First-principles data

| crystal | symmetry | theory | formation energy [eV per atom] | experimental value |
|---|---|---|---|---|
| Cu$_{2}$CrF$_{9}$ | P-3c1, trigonal | r2SCAN+U | -2.15 | - |
| Cs$_{2}$NbOCl$_{5}$ | I4mm, tetragonal | r2SCANh | -2.15 | - |
| CsPbCl3 | C2/c | r2SCAN+rVV10 | -1.76 | - |
| RbAg$_{2}$BS$_{3}$ | Pmmn, orthorhombic | DFT (r2SCAN) | -0.61 | - |
| Ti4Co7Si3 | R-3 | DFT (r2SCAN) | -0.62 | - |
| hafnium(III) fluoride (HfF$_{3}$) | P6$_{3}$/mcm, hexagonal | r2SCAN+rVV10 | -3.32 | - |
| alpha-PbO2-type calcium dichloride | - | r2SCAN+rVV10 | -2.80 | CaCl2 (Pnnm): formation enthalpy = -795.4 kJ/mol (quoted from a thermochemical compilation) |
| CsRbTe | P-62m, hexagonal | r2SCAN+rVV10 | -1.24 | - |
| YAlMoO$_{6}$ | P2$_{1}$, monoclinic | DFT (PBE) | -2.70 | - |
| Li$_{16}$CaMg$_{12}$ | I-43m, cubic | DFT (r2SCAN) | 0.00 | - |
| CaLaV$_{2}$O$_{6}$ | Imm2, orthorhombic | DFT (r2SCAN) | -3.16 | - |
| Mg5N2TeBr2 | I4/mmm | r2SCAN+rVV10 | -1.12 | - |
| Cr$_{3}$Co$_{3}$GaAs$_{2}$ | P-62m, hexagonal | DFT (PBE) | -0.13 | - |
| ordered Rb$_{0.4}$Na$_{1.5}$Li$_{0.1}$O | C2, monoclinic | DFT (r2SCAN) | -1.31 | - |
| Ca$_{7}$Sb$_{3}$ON | Cmcm, orthorhombic | r2SCAN+rVV10 | -1.65 | - |
| Pt$_{2}$B | P6$_{3}$/mmc, hexagonal | DFT (r2SCAN) | -0.19 | - |